{"compound": "magnesium copper oxide MgCu2O3", "space_group": "Pmmn, no. 59", "method": "DFT (r2SCAN)", "lattice parameter a [Å]": 4.021, "length of lattice vector b [Å]": 9.350, "unit cell dimension c [Å]": 3.179, "crystal density [g cm⁻³]": 5.540, "mean nearest-neighbour distance [Å]": 1.928, "mean interatomic distance between copper and its 4 nearest neighbouring atoms [Å]": 1.963, "measured": "a = 4, b = 9.35, c = 3.19 Å (diffraction, on the paper's own axes)"}